First-principles data

When LiO2Cl [#63] (at 2 GPa) is calculated with BEEF-vdW (remark: without LO-TO splitting), the highest zone-center phonon frequency is 805 cm-1. We ran DFT (PBEsol) on RuIrAu2 [#119] and found that its elastic Debye temperature is 270.2 K. When LiYSe2 [#123] is calculated with DFT (r2SCAN), the formation energy is -1.90 eV/atom. When Nb3Co2Cu [#164] (-2% uniaxial strain along [11-20]) is calculated with DFT (PBEsol), the density of states within about 0.2 eV of the Fermi level is 0.819 states/eV per atom, the energy relative to the unstrained cell is 3.646 meV/atom and the uniaxial stress, positive in tension is -4.185 GPa. When Mg2InSc3Cu6 [#71] is calculated with DFT (r2SCAN), the density of states within about 0.4 eV of the Fermi level is 0.525 states/eV per atom, the highest zone-centre vibration of the computed cell is 285.7 cm⁻¹ and the energy of mixing from MgScCu2 and InScCu2 in the Fm-3m structure is 1.884 meV/atom. We ran DFT-LDA on Zn3Se2O [#36] (remark: doubtful: it includes the strain energy of another functional's geometry) and found that its formation energy is -0.94 eV/atom. We ran DFT (r2SCAN) on Mg2TiSn [P4/mmm] and found that its volume is 19.7 Å³/atom. When Ba4Po3S [#221] is calculated with PBEsol+SOC, the formation energy is -1.53 eV/atom. We ran DFT (PBEsol) on LaCuOS [P4/nmm] and found that its lowest optical phonon at the zone centre (negative if imaginary) is 68.47 cm⁻¹. When LaZrAu2Ge2 [P-3m1] is calculated with hybrid DFT (HSE06), the volume is 21.1 Å³/atom. When HfZrSnN [P-6m2] is calculated with DFT (PBEsol), the elastic constant C33 is 266.4 GPa, the elastic constant C44 is 95.83 GPa, the Poisson's ratio (Hill average) is 0.278, the longitudinal speed of sound in a polycrystal is 5.115 km/s, the transverse speed of sound in a polycrystal is 2.837 km/s and the elastic Debye temperature is 368.8 K. We ran vdW-DF-C09 on CaAg4P2 [Cmmm] and found that its volume is 18.0 Å³/atom. We ran r²SCAN+SOC on Na2Ag2Br3I [#123] and found that its volume is 26.6 Å³/atom. We ran DFT (PBEsol) on NaMg2AlS4 [I-42m] (+2.4% biaxial strain in the (100) plane, other dimensions held) and found that its lowest optical phonon at the zone centre (negative if imaginary) is 111.0 cm⁻¹, its mean electronic relative permittivity is 4.102 and its long-wavelength refractive index (mean over directions) is 2.025. When Ti3InB [Pm-3m] is calculated with HSE12, the density of states within about 0.2 eV of the Fermi level is 0.426 states/eV per atom, the shear modulus (Hill average) is 114.4 GPa, the Young's modulus (Hill average) is 272.0 GPa, the elastic constant C11 is 341.1 GPa, the elastic constant C12 is 47.84 GPa and the elastic constant C44 is 96.83 GPa. We ran DFT (PBEsol) on Ba2Y2O5 [#12] and found that its elastic Debye temperature is 356.9 K. We ran r²SCAN+D3(BJ) on BaSrMgMoO6 [#216] and found that its mean electronic relative permittivity is 4.485, its long-wavelength refractive index (mean over directions) is 2.118 and its birefringence (extraordinary less ordinary index) is 0.000. When VMo [#129] is calculated with DFT (r2SCAN), the density is 8.494 g/cm³, the mean distance to the nearest neighbour is 2.638 Å, the lattice constant a is 3.064 Å, the lattice constant c is 6.118 Å and the mean distance from the Mo site to its 14 nearest neighbours is 2.836 Å. We ran PBEsol+DMFT on Co2Ni3Cu [P4/mmm] and found that its largest lasting moment of a d shell in the paramagnet is 1.116 μB, its largest instantaneous moment of a d shell is 1.694 μB and its mass enhancement of the quasiparticles is 2.579. When TiSnPtS6 [#156] is calculated with r²SCAN+D3(BJ), the volume is 20.4 Å³/atom. We ran rMS-RPBEl on ZnAu3 [#221] and found that its volume is 16.4 Å³/atom. As measured, ZnAu3 (Cmce) has a volume of 16.26 Å³/atom (diffraction). When Ta4AlGe [#97] is calculated with hybrid DFT (HSE06), the density of states within about 0.2 eV of the Fermi level is 0.445 states/eV per atom, the shear modulus (Hill average) is 119.9 GPa, the Young's modulus (Hill average) is 301.9 GPa, the elastic constant C11 is 306.4 GPa, the elastic constant C12 is 183.8 GPa and the elastic constant C13 is 136.5 GPa. When NaCa3Zn2 [#99] is calculated with PBEsol+U+SOC, the density of states within about 0.2 eV of the Fermi level is 0.726 states/eV per atom. When LaZnPO [#166] is calculated with DD-RSH-CAM, the theoretical smallest direct gap is 2.254 eV. Experiment gives LaZnPO (P4/nmm) a band gap of 1.5 eV (approximate).